DFT results

According to PBE, InAl$_2$N$_3$ (Cm, No. 8) has a mean atomic volume of 12.3 Å³ per atom.
At the LDA level, WMoSe2Te2 (P3m1) (+4.5% shear strain between [11-20] and [0001]) shows a calculated E$_{gap}$ of 0.58 eV.
According to rVV10, CdCl2-type CoCl2 (R-3m) (remark: without LO-TO splitting) has a highest Γ-point phonon frequency of 248 cm⁻¹.
According to LDA, tetragonal CoNiC2 (P4/mmm) has a mean atomic volume of 7.5 Å³ per atom.
According to MACE-MPA-0 (machine-learned potential), BaTaNb$_2$O$_6$ (Amm2, No. 38) has a lowest Γ-point phonon frequency excluding acoustic modes (imaginary reported as negative) of 67.34 cm⁻¹.
According to PBE+D3(BJ), CsTlCl3 (Pm-3m) has a mean atomic volume of 33.7 Å³ per atom.
At the PBE level, orthorhombic La-123 shows a ΔH$_f$ of -1.79 eV per atom.
At the r2SCAN level, palmierite-type strontium orthovanadate (+2.4% uniaxial strain along [0001], other dimensions held) shows a calculated E$_{gap}$ of 4.07 eV. In experiments on unstrained Sr3V2O8 (R-3m), the band gap is 3.45 eV (powder, 295 K, UV-visible diffuse reflectance).
At the vdW-DF-cx level, monoclinic Hf1 O6 Ru1 Sr2 (No. 12) (+1.5% biaxial strain in the (001) plane) shows a calculated E$_{gap}$ of 0.00 eV.
According to WC, CoTe (cobalt(II) telluride) (P6$_3$/mmc, No. 194) (on the lattice of CrTe) has a net magnetic moment μ of 0.80 μB per atom.
According to r2SCAN+rVV10, rutile-type iron(II) fluoride (+2.25% shear strain between [110] and [001]) (remark: doubtful: it includes the strain energy of another functional's geometry) has an E$_{strain}$ of 0.641 meV/atom.
At the PET-MAD-S 1.6 (machine-learned potential) level, Li$_8$SnO$_6$ (octalithium stannate) (P6$_3$cm, No. 185) shows an isotropic shear modulus μ (Hill approximation) of 43.23 GPa, a VRH Young's modulus of 109.0 GPa, a second-order elastic constant C$_{11}$ of 130.6 GPa, a second-order elastic constant C$_{12}$ of 56.99 GPa, a second-order elastic constant C$_{13}$ of 44.92 GPa and a second-order elastic constant C$_{33}$ of 129.2 GPa.
At the SevenNet-0 (machine-learned potential) level, InScO$_3$ (R32, No. 155) shows a bulk elastic modulus of 159 GPa.
According to PBEsol, beta-quartz germanium dioxide (P6$_2$22, No. 180) (at 12 GPa) has a lattice constant a of 4.895 angstrom, a ρ$_{calc}$ of 4.071 g/cm3 and a relative change in volume ΔV/V$_0$ of -13.40 %. Experimentally, GeO2 (tetragonal, P42/mnm) at ambient pressure has a density of 6.24 g/cm³.
According to PBE+U, Mg$_2$CrMn$_2$O$_8$ (Pmn2$_1$, No. 31) has a largest atomic spin magnetic moment of 3.130 μB.
At the MACE-MPA-0 (machine-learned potential) level, cubic diamond (carbon) (at 1.5 GPa) shows a mean atomic volume of 5.7 Å³ per atom. Measurements on C (Fd-3m) at ambient pressure find a volume of 5.67 Å³/atom (303 K, diffraction).